Relaxed structures from a DFT study of interstitial Ni in PbS (Fm-3m)

They can include metastable forms and reference structures, such as a clean host or a free molecule. Learned potentials proposed many of the starting structures, and made any amorphous part.

A periodic cell (NiPb64S64), relaxed in r2SCAN+rVV10:
129
Lattice="-11.8838 0 11.8838 0 11.8838 11.8838 -11.8838 11.8838 0" pbc="T T T"
Pb -8.904 8.901 0.006
Pb -11.886 14.821 2.945
Pb -5.945 2.989 2.962
S -2.981 2.984 2.96
S -5.936 5.949 2.955
S -8.911 8.922 2.978
Pb -5.954 8.918 2.973
S -11.888 11.877 2.961
Pb -8.921 11.89 2.968
Pb -5.948 0.006 5.941
Pb -8.909 2.98 5.929
S -5.95 2.974 5.935
Pb -2.977 2.982 5.922
S -8.919 5.949 5.92
Pb -5.946 5.946 5.915
S -2.979 5.948 5.918
S -11.895 8.916 5.943
Pb -8.923 8.916 5.945
S -14.864 11.888 5.939
Pb -11.893 11.89 5.94
S -8.924 11.89 5.943
Pb -5.96 11.891 5.941
S -11.895 14.855 5.94
Pb -0.005 5.96 5.961
S -5.955 8.917 5.952
Pb -3.02 8.915 5.982
S -11.888 5.96 8.767
S -8.925 2.96 8.9
Pb -5.948 2.965 8.901
Pb -8.903 5.938 8.878
S -5.943 5.936 8.892
Pb -2.986 5.933 8.9
Pb -17.826 8.909 8.924
S -14.864 8.903 8.928
Pb -11.883 8.892 8.877
S -8.922 8.901 8.92
Pb -5.967 8.905 8.933
S -2.985 8.903 8.932
Pb -20.789 11.876 8.915
S -17.831 11.88 8.909
Pb -14.857 11.87 8.917
S -11.892 11.881 8.902
Pb -8.928 11.869 8.921
S -5.952 11.879 8.909
Pb -2.999 11.875 8.91
S -14.865 14.85 8.903
Pb -11.894 14.846 8.898
S -8.925 14.847 8.902
Pb -5.964 14.846 8.898
S -11.885 17.82 8.896
Pb -8.927 17.82 8.896
Pb -11.892 20.779 8.966
Pb -11.996 5.632 11.571
S -14.878 5.896 11.834
S -8.899 5.902 11.841
S -11.895 2.835 11.905
Pb -5.977 5.936 11.867
S -17.821 8.904 11.891
Pb -14.818 8.875 11.915
S -11.88 8.937 11.859
Pb -8.982 8.857 11.932
S -5.949 8.902 11.89
Pb -3.003 8.894 11.898
S -20.802 11.866 11.884
Pb -17.827 11.866 11.881
S -14.862 11.865 11.883
Pb -11.884 11.916 11.894
S -8.921 11.876 11.888
Pb -5.97 11.856 11.883
S -2.986 11.859 11.882
Pb -20.786 14.829 11.876
S -17.832 14.842 11.874
Pb -8.927 14.847 11.876
S -5.955 14.841 11.875
Pb -3.029 14.802 11.876
Pb -14.87 14.853 11.869
S -11.892 14.858 11.881
S -14.851 17.809 11.864
Pb -11.899 17.828 11.872
S -8.909 17.816 11.868
Pb -5.962 17.818 11.869
S -11.891 20.764 11.922
Pb -11.894 23.707 11.893
Ni -11.66 7.418 13.355
Pb -14.822 5.978 14.808
Pb -8.984 5.993 14.791
Pb -14.904 11.929 14.848
S -11.89 12.016 14.824
S -20.806 14.861 14.842
Pb -17.854 14.88 14.841
S -14.87 14.874 14.842
Pb -11.894 14.913 14.829
S -8.919 14.871 14.846
S -17.831 17.834 14.835
Pb -14.892 17.842 14.827
Pb -8.911 17.838 14.83
S -11.885 17.856 14.802
Pb -11.889 20.795 14.849
S -11.878 5.915 14.867
Pb -5.97 8.918 14.855
S -14.875 8.952 14.894
S -8.902 8.953 14.895
S -17.834 11.895 14.852
Pb -8.894 11.912 14.852
S -5.944 11.895 14.853
Pb -2.981 11.883 14.854
S -14.854 20.807 14.867
Pb -11.969 9.212 15.141
S -14.863 11.891 17.826
S -8.924 11.894 17.83
S -11.896 14.847 17.834
Pb -20.816 14.869 17.805
S -17.839 14.859 17.818
Pb -14.885 14.86 17.81
S -20.808 17.836 17.811
Pb -17.858 17.833 17.791
S -14.868 17.831 17.795
Pb -11.898 17.844 17.753
Pb -20.782 20.801 17.847
S -17.832 20.801 17.837
Pb -14.865 20.806 17.819
Pb -11.893 11.933 17.864
S -11.897 8.892 17.955
Pb -11.896 14.803 20.738
Pb -14.911 17.822 20.737
S -11.893 11.889 20.774
S -14.865 14.845 20.784
S -17.835 17.82 20.775
S -20.807 20.79 20.813

A periodic cell (NiPb27S27), relaxed in r2SCAN+rVV10 with forces of up to 0.12 eV/Å left:
55
Lattice="8.9129 0 -8.9129 0 8.9129 -8.9129 8.9129 8.9129 0" pbc="T T T"
S 8.87 9.035 -14.888
S 11.754 11.906 -14.867
S 14.803 14.916 -14.883
Pb 5.979 8.939 -14.822
Pb 14.563 11.592 -14.809
Pb 11.874 14.852 -14.803
Pb 9.232 6.235 -14.686
Pb 8.891 3.016 -11.897
Pb 6.029 5.888 -11.882
S 8.921 6.029 -11.872
S 5.914 8.871 -11.903
S 11.849 8.914 -11.92
S 14.791 11.822 -11.875
S 8.874 11.939 -11.898
S 11.866 14.858 -11.91
Pb 11.969 5.944 -11.788
Pb 3.012 8.918 -11.838
Pb 14.886 8.874 -11.796
Pb 8.948 8.982 -11.787
Pb 5.958 11.863 -11.836
Pb 11.871 11.887 -11.806
Pb 8.971 14.882 -11.811
S 5.901 5.909 -8.962
S 8.909 14.903 -8.967
Pb 8.941 0.036 -8.91
S 8.857 2.983 -8.949
Pb 3.035 5.94 -8.909
S 11.85 5.944 -8.941
Pb 8.954 5.963 -8.88
S 2.925 8.915 -8.933
Pb 5.972 8.861 -8.916
S 8.865 8.945 -8.925
Pb 11.918 8.914 -8.865
S 14.815 8.883 -8.918
S 5.867 11.815 -8.937
S 11.831 11.88 -8.924
Pb 14.856 11.865 -8.905
Pb 8.877 11.954 -8.831
Pb 6.046 14.785 -8.816
Ni 7.406 13.409 -6.111
S 3.086 5.938 -5.99
S 8.924 5.997 -5.994
S 5.918 8.786 -5.963
S 11.845 8.916 -5.966
S 8.907 11.893 -5.959
S 5.893 2.939 -5.948
Pb 3.01 2.985 -5.927
Pb 8.878 3.033 -5.919
Pb 6.011 5.884 -5.878
Pb 3.009 8.909 -5.9
Pb 8.938 8.909 -5.901
S 2.922 2.974 -2.98
S 5.923 5.91 -2.982
S 8.877 8.965 -3.004
Pb 2.959 2.975 -0.023

A periodic cell (NiPb64S64), relaxed in r2SCAN+rVV10:
129
Lattice="-11.8838 0 11.8838 0 11.8838 11.8838 -11.8838 11.8838 0" pbc="T T T"
Pb -8.896 8.909 0.021
Pb -11.862 11.873 0.022
Pb -5.912 2.974 2.993
S -2.934 2.973 2.99
Pb -8.888 5.918 2.981
Pb -2.939 5.947 3.006
S -5.917 5.953 2.992
Pb -11.867 8.903 2.988
S -8.896 8.898 2.983
Pb -14.855 11.886 2.982
S -11.883 11.876 2.988
Pb -8.898 11.876 3.01
Pb -11.833 14.846 3.014
Pb -5.935 0.011 5.94
Pb -8.87 2.955 5.947
S -5.907 2.982 5.948
Pb -11.855 5.93 5.947
Pb -14.841 8.918 5.944
Pb -8.895 8.88 5.93
S -8.949 11.836 5.944
Pb -11.894 11.877 5.937
S -8.889 5.921 5.957
Pb -5.916 5.946 5.967
S -2.946 5.947 5.966
S -11.874 8.899 5.964
S -5.929 8.924 5.962
Pb -2.963 8.924 5.968
S -14.863 11.887 5.962
Pb -5.97 11.932 6.02
S -11.847 14.843 5.964
Pb -8.833 14.8 6.026
Pb -14.82 14.858 5.969
Pb -11.846 17.807 5.972
Ni -7.413 13.384 8.794
Pb -11.794 2.947 8.94
S -8.846 2.937 8.926
S -11.88 5.949 8.936
Pb -8.869 5.877 8.934
S -5.927 5.937 8.933
Pb -14.781 5.992 8.939
S -8.87 8.776 8.928
S -14.816 8.904 8.933
Pb -11.907 8.859 8.935
Pb -5.94 8.875 8.93
S -2.946 8.912 8.931
Pb -17.819 8.973 8.934
Pb -20.78 11.882 8.929
S -17.854 11.916 8.931
Pb -14.896 11.898 8.933
S -12.005 11.906 8.934
S -5.911 11.861 8.919
Pb -11.893 14.832 8.933
Pb -17.797 14.852 8.94
S -14.827 14.857 8.925
S -8.923 14.889 8.92
Pb -14.824 17.831 8.936
S -11.87 17.825 8.935
Pb -11.865 20.79 8.935
Pb -9.196 11.575 8.976
Pb -14.783 2.974 11.949
S -11.835 2.964 11.907
S -14.826 5.95 11.906
Pb -11.851 5.933 11.927
S -8.885 5.918 11.91
Pb -17.8 5.989 11.947
S -17.808 8.938 11.907
Pb -14.837 8.92 11.924
S -11.871 8.902 11.904
Pb -8.892 8.868 11.941
S -5.926 8.93 11.902
S -8.947 11.836 11.912
S -20.797 11.868 11.899
Pb -17.824 11.9 11.927
S -14.864 11.891 11.908
Pb -11.906 11.877 11.94
Pb -5.962 11.923 11.851
S -2.975 11.892 11.903
Pb -20.752 14.838 11.935
S -11.843 14.845 11.903
Pb -8.847 14.812 11.854
S -17.789 14.87 11.891
Pb -14.823 14.86 11.909
S -5.873 14.905 11.909
Pb -17.795 17.823 11.909
S -14.83 17.828 11.905
Pb -11.847 17.811 11.9
S -8.886 17.809 11.904
Pb -14.843 20.807 11.897
S -11.866 20.79 11.904
S -11.861 5.935 14.879
Pb -17.809 8.937 14.892
S -14.836 8.915 14.876
Pb -11.867 8.902 14.885
S -8.895 8.898 14.872
S -17.818 11.891 14.876
Pb -14.859 11.888 14.89
S -11.882 11.876 14.877
Pb -8.901 11.875 14.87
S -5.937 11.892 14.861
S -20.761 14.843 14.877
Pb -11.839 14.848 14.868
S -8.881 14.844 14.859
Pb -17.794 14.856 14.899
S -14.819 14.858 14.865
Pb -20.769 17.798 14.895
S -17.801 17.836 14.872
Pb -14.824 17.83 14.873
S -11.862 17.82 14.872
Pb -17.809 20.815 14.865
S -14.837 20.798 14.869
S -11.87 8.904 17.848
S -14.855 11.892 17.846
Pb -11.871 11.877 17.849
S -8.913 11.867 17.837
S -11.845 14.846 17.842
S -17.765 14.897 17.822
Pb -14.801 14.857 17.823
S -20.769 17.811 17.847
Pb -17.801 17.853 17.823
Pb -20.78 20.787 17.844
S -17.811 20.815 17.841
S -14.828 17.834 17.85
Pb -14.803 11.902 20.813
S -11.873 11.88 20.82
S -14.694 14.834 20.81
Pb -20.756 17.862 20.814
S -17.839 17.962 20.817
S -20.773 20.804 20.812
Pb -17.496 15.168 20.885

A periodic cell (NiPb64S64, charge +1, atomic moments summing to 0.9 μB), relaxed in r2SCAN+rVV10:
129
Lattice="-11.8838 0 11.8838 0 11.8838 11.8838 -11.8838 11.8838 0" pbc="T T T"
Pb -5.93 8.868 2.941
S -2.974 2.938 2.968
S -5.939 5.907 2.964
Pb -2.972 5.909 2.962
S -8.901 8.897 2.963
S -11.857 11.866 2.958
Pb -11.884 14.846 2.97
Pb -5.949 5.918 5.944
S -2.971 5.905 5.932
S -8.906 5.971 5.938
S -5.941 8.801 5.931
S -11.873 8.883 5.935
Pb -8.899 8.891 5.934
Pb -2.951 8.867 5.92
Pb -5.931 11.847 5.927
S -14.679 11.862 5.917
Pb -11.807 11.863 5.938
S -8.845 11.881 5.928
S -11.926 14.833 5.945
Pb -8.918 14.835 5.939
Pb -11.884 17.803 5.936
Pb -14.861 14.806 5.952
S -6.059 2.748 6.065
Ni -7.094 0.919 7.028
S -5.936 11.883 8.834
S -17.838 11.951 8.787
Pb -11.894 2.975 8.925
S -8.931 2.983 8.928
S -11.887 5.932 8.909
Pb -8.928 5.933 8.923
S -5.943 5.971 8.897
S -14.855 8.898 8.896
Pb -11.877 8.899 8.917
S -8.909 8.922 8.902
Pb -5.942 8.888 8.889
S -2.97 8.897 8.893
Pb -14.837 11.877 8.883
S -11.876 11.873 8.907
Pb -8.908 11.872 8.9
S -14.842 14.843 8.908
Pb -11.883 14.84 8.913
Pb -5.946 14.834 8.909
S -8.911 14.854 8.909
Pb -14.842 17.811 8.902
S -11.885 17.814 8.904
Pb -8.915 17.804 8.909
Pb -11.895 20.761 8.9
Pb -17.811 14.918 8.983
Pb -5.943 11.865 11.797
S -2.966 11.866 11.848
S -11.892 2.96 11.887
Pb -8.931 2.979 11.889
S -14.857 5.924 11.875
Pb -11.891 5.931 11.883
S -8.914 5.936 11.881
S -17.826 8.899 11.869
Pb -14.858 8.896 11.868
S -11.884 8.904 11.877
Pb -8.924 8.904 11.868
S -5.942 8.886 11.864
S -20.802 11.877 11.91
Pb -17.83 11.88 11.879
S -14.861 11.866 11.852
Pb -11.88 11.875 11.873
S -8.915 11.877 11.865
Pb -0.01 11.876 11.888
S -17.833 14.835 11.939
Pb -14.846 14.832 11.883
S -11.89 14.84 11.884
Pb -8.919 14.844 11.877
S -5.951 14.836 11.921
Pb -2.976 14.848 11.876
Pb -17.825 17.806 11.876
S -14.854 17.807 11.873
Pb -11.885 17.808 11.877
S -8.911 17.818 11.879
Pb -5.94 17.808 11.879
Pb -14.842 20.763 11.863
S -11.883 20.783 11.875
Pb -8.908 20.766 11.889
S -5.926 11.861 14.672
S -14.851 8.883 14.841
S -8.903 8.898 14.847
Pb -14.837 11.845 14.828
S -17.804 11.854 14.786
Pb -8.895 11.871 14.821
S -14.854 14.82 14.849
Pb -11.891 14.828 14.839
S -8.912 14.841 14.842
S -17.824 17.788 14.833
Pb -14.839 17.789 14.831
S -11.88 17.806 14.848
Pb -8.905 17.813 14.837
Pb -17.826 20.677 14.751
S -14.849 20.768 14.839
Pb -11.871 20.763 14.835
Pb -14.761 23.747 14.755
S -11.883 5.924 14.852
Pb -11.878 8.896 14.851
Pb -20.773 11.864 14.854
S -11.862 11.866 14.851
S -20.798 14.837 14.865
Pb -17.828 14.81 14.851
Pb -5.958 14.805 14.853
Pb -20.808 17.8 14.851
Pb -17.414 23.338 17.41
S -11.879 8.893 17.819
S -14.806 11.845 17.792
Pb -11.89 11.872 17.82
S -8.831 11.922 17.815
Pb -14.861 14.806 17.819
S -11.943 14.831 17.827
Pb -8.995 14.933 17.804
Pb -17.822 17.722 17.816
S -20.794 17.821 17.821
S -14.841 17.787 17.816
Pb -11.886 17.805 17.821
S -17.834 20.607 17.823
Pb -14.761 20.68 17.818
Pb -20.785 20.759 17.823
S -17.858 14.757 17.853
Pb -14.858 11.861 20.762
S -11.911 11.873 20.794
S -14.869 14.835 20.79
S -17.828 17.829 20.786
Pb -14.856 17.801 20.801
S -20.795 20.797 20.787
Pb -17.835 20.77 20.773
Pb -20.914 23.724 20.92

A periodic cell (NiPb27S27, charge +1, atomic moments summing to 0.9 μB), relaxed in r2SCAN+rVV10 with forces of up to 0.18 eV/Å left:
55
Lattice="8.9129 0 -8.9129 0 8.9129 -8.9129 8.9129 8.9129 0" pbc="T T T"
Pb 11.861 11.868 -17.807
S 14.882 14.831 -14.975
Pb 11.852 8.91 -14.858
Pb 14.818 11.897 -14.859
S 8.941 8.907 -14.795
Pb 8.916 11.886 -14.835
S 11.896 11.875 -14.826
Pb 6.275 6.344 -12.239
Pb 8.912 2.977 -11.859
Pb 8.947 8.993 -11.889
Pb 14.83 8.955 -11.904
Pb 11.827 11.802 -11.89
S 9.077 5.914 -11.829
S 11.938 8.784 -11.81
S 5.995 9.131 -11.814
S 8.88 11.89 -11.84
S 14.81 12.029 -11.807
S 12.181 14.643 -11.701
Ni 13.975 13.723 -10.548
S 8.916 2.957 -8.87
Pb 8.908 5.93 -8.918
S 5.934 5.979 -8.887
S 8.937 8.896 -8.855
Pb 11.824 8.9 -8.892
S 14.884 8.88 -8.854
Pb 5.904 8.966 -8.915
Pb 8.905 11.865 -8.885
S 11.893 11.878 -8.85
S 8.891 14.836 -8.863
Pb 5.979 2.795 -8.758
S 11.887 5.94 -8.792
S 3.001 8.922 -8.847
S 5.946 11.899 -8.847
Pb 11.762 14.853 -8.842
Pb 14.816 8.948 -5.981
Pb 8.932 14.848 -6.012
S 5.954 2.968 -5.868
S 8.936 5.931 -5.897
Pb 11.855 5.914 -5.945
Pb 5.91 5.966 -5.93
S 5.972 8.918 -5.885
Pb 8.876 8.904 -5.942
S 11.919 8.903 -5.879
Pb 11.833 11.849 -5.92
S 8.915 11.884 -5.899
S 2.996 5.925 -5.832
Pb 2.955 0.007 -2.962
Pb 2.99 5.922 -2.97
Pb 8.895 5.97 -2.979
S 6.096 6.062 -2.988
S 2.948 2.842 -2.92
Pb 5.922 3.051 -2.939
S 8.959 8.911 -2.909
Pb 5.9 5.923 -0.04
Pb 8.912 8.906 -0.011

A periodic cell (NiPb64S64, charge +1, atomic moments summing to 0.9 μB), relaxed in r2SCAN+rVV10:
129
Lattice="-11.8838 0 11.8838 0 11.8838 11.8838 -11.8838 11.8838 0" pbc="T T T"
S -5.997 5.957 2.887
S -2.987 2.985 2.956
S -8.922 8.932 2.955
S -11.896 11.893 2.958
Pb -5.919 2.844 3.092
Pb -2.966 2.99 5.939
Pb -5.968 5.95 5.929
S -2.974 5.957 5.911
Pb -14.849 8.94 5.918
S -11.891 8.925 5.927
Pb -8.918 8.935 5.931
S -5.947 8.922 5.927
S -14.862 11.896 5.926
Pb -11.894 11.894 5.926
S -8.921 11.89 5.933
S -11.901 14.865 5.933
S -5.957 2.981 5.972
S -8.918 5.949 5.985
S -8.923 2.978 8.914
Pb -5.952 3 8.912
S -11.863 5.954 8.896
Pb -8.908 5.952 8.891
S -5.932 5.955 8.858
Pb -2.962 5.966 8.878
S -14.856 8.929 8.896
Pb -11.883 8.937 8.884
S -8.916 8.922 8.896
Pb -5.945 8.944 8.884
S -2.969 8.936 8.891
S -17.829 11.909 8.883
Pb -14.85 11.904 8.882
S -11.887 11.898 8.899
Pb -8.912 11.888 8.89
S -5.945 11.911 8.9
S -14.866 14.87 8.897
Pb -11.899 14.878 8.893
S -8.925 14.864 8.889
S -11.857 17.835 8.909
Pb -17.439 6.359 11.467
Pb -14.862 3.012 11.877
S -11.924 2.981 11.878
Pb -8.926 2.983 11.874
S -8.843 5.929 11.893
S -14.688 5.959 11.855
Pb -11.826 5.956 11.866
Pb -5.951 5.969 11.863
Pb -20.783 8.93 11.883
S -11.888 8.935 11.871
Pb -8.908 8.933 11.867
Pb -2.959 8.949 11.856
Pb -14.78 9.02 11.869
S -5.946 8.979 11.875
S -17.844 9.089 11.877
S -8.909 11.844 11.877
S -20.795 11.853 11.876
S -14.84 11.905 11.87
Pb -11.888 11.899 11.872
Pb -5.966 11.891 11.867
S -2.97 11.906 11.869
Pb -17.834 11.965 11.867
Pb -9.004 14.804 11.855
S -17.859 14.928 11.883
Pb -14.862 14.89 11.87
S -11.949 14.87 11.88
S -6.039 14.966 11.906
S -14.748 17.845 11.859
Pb -11.892 17.831 11.874
S -11.884 20.805 11.874
S -8.679 17.725 11.988
Ni -6.875 16.731 13.048
Pb -11.891 2.978 14.844
Pb -8.916 5.948 14.835
Pb -14.853 5.95 14.809
S -11.896 5.951 14.848
Pb -17.839 8.943 14.824
S -14.854 8.924 14.83
Pb -11.888 8.923 14.85
S -8.917 8.908 14.846
Pb -5.953 8.915 14.823
Pb -20.808 11.896 14.839
S -17.836 11.909 14.841
S -11.898 11.893 14.842
S -5.954 11.865 14.84
Pb -2.958 11.885 14.835
S -20.819 14.862 14.842
Pb -17.838 14.872 14.842
S -14.877 14.866 14.843
S -17.833 17.844 14.781
Pb -14.862 17.837 14.818
S -11.932 17.833 14.847
S -14.86 20.811 14.834
Pb -11.899 20.822 14.834
Pb -14.864 11.901 14.851
Pb -8.946 11.887 14.852
Pb -11.896 14.848 14.857
S -8.942 14.845 14.861
Pb -9.013 17.855 14.917
Pb -17.84 17.837 17.74
Pb -11.892 5.956 17.819
Pb -14.864 8.927 17.798
S -11.892 8.924 17.813
Pb -8.938 8.919 17.814
Pb -17.834 11.899 17.817
S -14.863 11.897 17.809
Pb -11.898 11.891 17.813
S -8.922 11.887 17.821
Pb -5.952 11.886 17.826
Pb -20.81 14.865 17.812
S -17.844 14.868 17.822
Pb -14.871 14.855 17.809
S -11.902 14.866 17.819
Pb -8.941 14.855 17.82
S -14.847 17.837 17.799
Pb -11.894 17.838 17.815
S -17.834 20.822 17.81
S -20.799 17.831 17.853
S -17.809 17.84 20.61
Pb -14.771 17.841 20.684
Pb -17.835 20.903 20.693
Pb -11.874 8.917 20.786
Pb -14.868 11.913 20.779
S -11.889 11.896 20.784
Pb -8.931 11.896 20.788
Pb -17.843 14.884 20.773
S -14.862 14.884 20.787
Pb -11.888 14.861 20.791
Pb -20.778 17.826 20.774
S -20.786 20.809 20.785
Pb -11.892 11.893 23.754

A periodic cell (NiPb27S27), relaxed in r2SCAN+rVV10:
55
Lattice="8.9129 0 -8.9129 0 8.9129 -8.9129 8.9129 8.9129 0" pbc="T T T"
Pb 8.919 8.858 -17.75
Pb 8.898 6.011 -14.895
S 11.856 11.899 -14.865
S 14.825 14.866 -14.889
Pb 11.906 8.948 -14.812
S 8.883 8.963 -14.799
Pb 8.912 11.876 -14.843
Pb 14.805 11.944 -14.828
S 8.903 5.952 -12.013
Pb 8.908 2.982 -11.861
S 5.914 8.9 -11.871
Pb 8.916 8.913 -11.888
S 11.865 8.902 -11.874
Pb 5.952 11.897 -11.861
S 8.892 11.877 -11.889
Pb 11.867 11.903 -11.858
S 14.83 11.874 -11.895
S 11.875 14.842 -11.913
Pb 14.795 14.875 -11.909
Pb 3.018 8.926 -11.815
Pb 14.803 8.93 -11.822
Pb 8.901 14.872 -11.845
Pb 8.879 5.643 -9.216
S 5.912 5.867 -8.966
S 11.886 5.875 -8.956
S 8.909 14.798 -8.951
S 8.895 2.832 -8.91
Pb 2.98 5.94 -8.895
Pb 14.824 5.938 -8.908
S 2.967 8.877 -8.893
S 8.893 8.93 -8.933
S 14.821 8.865 -8.906
S 5.931 11.838 -8.92
S 11.867 11.836 -8.913
Pb 14.807 11.844 -8.89
Pb 3.012 11.854 -8.889
Pb 8.909 11.901 -8.881
Pb 6.005 8.876 -8.839
Pb 11.818 8.869 -8.835
Ni 8.911 7.425 -7.406
S 5.923 2.991 -5.959
S 2.965 5.963 -5.961
Pb 5.996 6.018 -5.972
Pb 11.807 6.015 -5.973
S 8.888 12.019 -5.952
Pb 5.912 0.034 -5.911
Pb 3.01 3.039 -5.913
S 8.9 5.905 -5.901
S 5.915 8.958 -5.912
S 11.877 8.966 -5.9
Pb 8.931 9.221 -5.613
S 2.952 2.954 -2.975
S 5.926 5.926 -2.995
Pb 3.013 5.957 -2.989
S 8.883 8.895 -2.829

A periodic cell (NiPb27S27, charge +2, net moment 2 μB), relaxed in HSE06:
55
Lattice="8.9129 0 -8.9129 0 8.9129 -8.9129 8.9129 8.9129 0" pbc="T T T"
S 11.905 12.1 -14.855
S 8.918 8.917 -14.848
S 14.695 14.661 -14.681
Ni 13.423 13.122 -13.395
S 12.101 14.617 -12.078
S 9.031 5.942 -11.893
S 11.918 8.803 -11.888
Pb 8.913 8.878 -11.91
S 5.983 9.052 -11.87
S 8.916 11.885 -11.87
S 14.875 12.095 -11.883
Pb 6.102 6.125 -11.742
Pb 11.656 11.645 -11.678
S 11.91 5.928 -9.018
S 8.931 2.982 -8.915
Pb 8.921 5.922 -8.929
S 2.999 8.911 -8.929
Pb 5.936 8.874 -8.938
S 8.938 8.903 -8.91
Pb 11.881 8.869 -8.938
S 14.875 8.913 -8.894
S 5.979 11.87 -8.922
Pb 8.92 11.863 -8.933
S 11.886 11.873 -8.913
Pb 14.857 11.876 -8.922
S 8.93 14.853 -8.913
Pb 11.871 14.854 -8.925
S 5.952 5.932 -8.819
Pb 6.181 11.626 -6.199
Pb 11.738 6.104 -6.102
Pb 8.902 2.96 -5.965
Pb 5.947 5.924 -5.962
S 2.892 6.041 -6.044
Pb 2.941 8.899 -5.99
Pb 8.914 8.867 -5.968
Pb 14.835 8.905 -5.955
S 11.891 9.048 -5.958
S 8.926 11.876 -5.963
Pb 8.916 14.854 -5.976
S 5.941 2.889 -5.93
S 8.826 5.936 -5.935
S 5.963 8.822 -5.939
Pb 11.9 11.869 -5.947
S 3 2.868 -2.99
Pb 5.924 2.962 -3.009
Pb 2.971 5.926 -2.984
Pb 8.91 5.948 -2.969
Pb 5.961 8.906 -2.969
S 8.954 8.924 -2.971
Pb 11.886 8.909 -3.007
Pb 8.924 11.872 -2.987
S 6.058 6.047 -2.888
Pb 2.967 2.958 -0.028
Pb 5.961 5.946 -0.019
Pb 8.91 8.908 -0.021

A periodic cell (NiPb27S27, charge +1, net moment 1 μB), relaxed in HSE06:
55
Lattice="8.9129 0 -8.9129 0 8.9129 -8.9129 8.9129 8.9129 0" pbc="T T T"
Pb 11.849 8.948 -14.888
Pb 14.796 11.907 -14.901
Pb 17.787 14.885 -14.915
S 8.985 8.944 -14.834
S 11.948 11.93 -14.797
Pb 11.965 14.882 -14.808
S 14.925 14.902 -14.814
S 8.994 5.977 -12.026
Pb 14.729 14.895 -11.993
Pb 11.853 5.987 -11.932
Pb 8.893 8.926 -11.942
S 11.934 8.978 -11.854
Pb 14.804 8.951 -11.925
S 8.96 11.916 -11.861
Pb 11.839 11.906 -11.933
S 5.991 8.947 -11.843
S 14.913 11.939 -11.83
S 11.931 14.916 -11.818
Pb 8.48 5.554 -9.366
Pb 11.876 8.985 -8.965
Pb 14.705 11.826 -8.95
Pb 8.838 11.894 -8.99
S 8.935 2.824 -8.893
Pb 11.822 2.991 -8.941
S 8.999 8.782 -8.885
Pb 5.874 8.942 -8.936
S 14.911 8.94 -8.874
S 3.026 9.043 -8.862
S 5.967 11.921 -8.873
S 11.892 12.008 -8.853
S 8.826 14.767 -8.941
Pb 11.826 14.882 -8.95
S 5.79 5.984 -8.85
S 11.744 6.115 -8.805
Ni 9.857 6.976 -7.732
Pb 5.91 0.057 -5.963
Pb 2.969 3.018 -5.959
Pb 8.877 2.962 -5.999
Pb 5.889 5.979 -5.972
S 6.008 3.018 -5.906
S 8.991 5.944 -5.943
S 3.039 6.002 -5.867
S 6.003 8.967 -5.897
S 11.967 8.991 -5.869
Pb 8.852 9.058 -5.879
S 8.98 11.929 -5.922
Pb 8.883 11.826 -3.091
Pb 2.968 0.062 -2.998
Pb 5.89 2.983 -3.022
Pb 8.843 5.938 -2.979
S 3.017 3.031 -2.913
S 5.994 5.984 -2.931
S 8.963 8.946 -2.945
Pb 5.926 5.95 -0.075
Pb 8.854 8.89 -0.042

A periodic cell (NiPb27S27), relaxed in HSE06:
55
Lattice="8.9129 0 -8.9129 0 8.9129 -8.9129 8.9129 8.9129 0" pbc="T T T"
Pb 11.887 11.877 -17.809
Pb 8.932 8.856 -17.746
S 14.784 14.87 -14.917
Pb 5.963 8.889 -14.828
S 8.877 8.871 -14.845
Pb 8.892 11.879 -14.82
S 11.762 11.869 -14.843
Pb 17.793 14.786 -14.768
Ni 16.337 11.876 -13.346
Pb 3.045 8.854 -11.859
S 5.944 8.876 -11.912
Pb 8.94 8.888 -11.851
S 11.88 8.893 -11.9
Pb 5.97 11.877 -11.891
S 8.909 11.868 -11.875
Pb 11.85 11.878 -11.861
S 11.881 14.839 -11.897
Pb 14.941 14.782 -11.912
S 8.946 5.956 -11.841
S 14.81 11.873 -11.84
Pb 8.941 14.858 -11.849
Pb 9.226 2.966 -11.557
S 5.951 11.867 -9.019
Pb 5.958 2.965 -8.864
Pb 3.001 5.94 -8.881
S 5.921 5.927 -8.948
S 11.863 5.91 -8.925
Pb 14.886 5.989 -8.926
Pb 5.977 8.848 -8.929
S 2.949 8.912 -8.929
S 8.891 8.892 -8.907
Pb 11.912 8.898 -8.882
S 14.833 8.901 -8.947
Pb 8.925 11.879 -8.938
S 11.879 11.866 -8.914
S 8.894 14.841 -8.907
S 8.884 2.948 -8.794
Pb 8.931 5.981 -8.838
Pb 5.638 11.867 -6.236
S 2.928 5.924 -5.952
S 5.869 8.879 -6.007
S 11.839 8.903 -5.953
S 8.936 11.867 -5.961
Pb 3.017 2.965 -5.924
S 5.926 2.964 -5.948
Pb 5.961 5.95 -5.913
S 8.877 5.948 -5.932
Pb 11.864 5.99 -5.906
Pb 2.949 8.847 -5.902
Pb 8.88 8.964 -5.857
S 3.079 2.95 -3.002
S 5.941 5.955 -3.001
Pb 6.022 8.967 -2.999
Pb 3.042 5.983 -2.947
S 8.946 8.878 -2.929
